rock-salt SrTe in Fm-3m by r²SCANh => isotropic shear modulus 22.7 GPa, polycrystalline elastic modulus E 55.9 GPa, polycrystalline Poisson's ratio ν 0.234, C11 82.5 GPa, C12 11.3 GPa, C13 11.3 GPa
orthorhombic LaInO3 in Pnma, on the r2SCAN structure by HSE06 with spin-orbit coupling => computed minimum direct band gap 4.31 eV
zinc-blende cuprous chloride by B3LYP (remark: of the electrons alone, at long wavelengths) => index of refraction (n) 1.89, birefringence Δn 0.000; vs experiment: refractive index 1.88 (single crystal, at 10000 nm, 298 K)
Li3NiCoMnO6 in C2 by LDA => formation energy -1.84 eV per atom
dimorphite (As4S3) in Pnma by SCAN => C33 11.2 GPa, C44 4.9 GPa, C66 4.9 GPa
α-KLuW by BLYP => computed electronic band gap 3.44 eV
inverse spinel NFO in Imma by LAK => mean atomic volume 10.6 Å^3/atom
potassium hexafluoroyttrate (K3YF6) in P21/c by r²SCAN (remark: the highest of several in any direction) => zone-centre longitudinal optic mode frequency 472 1/cm
mullite-type BiMn2O5 by B3LYP => C33 271 GPa, C44 75.0 GPa, C66 68.2 GPa
CaC2-type lutetium dicarbide in I4/mmm by r²SCAN => mean atomic volume 12.8 Å^3/atom
vacancy-ordered double perovskite rubidium hexabromotellurate in Fm-3m by r²SCANh => formation energy -1.20 eV per atom
CaMg2 in P63/mmc by HSEsol => mean atomic volume 28.1 Å^3/atom; vs experiment: volume 28.74 Å³/atom (293 K, diffraction)
alpha-dysprosium(III) sulfide by vdW-DF3-opt2 => mean atomic volume 21.0 Å^3/atom; vs experiment: volume 21.38 Å³/atom (diffraction)
α-manganese(II) orthosilicate by vdW-DF2 => C33 217 GPa, C44 34.5 GPa, C66 9.4 GPa
BaNd2Ti3O10 in P21/m by PBE+D3 => high-frequency dielectric constant 5.38
SrSn2Se4 in Fdd2 by GGA-PBEsol (remark: it relaxed far from the starting structure) => formation energy -0.82 eV per atom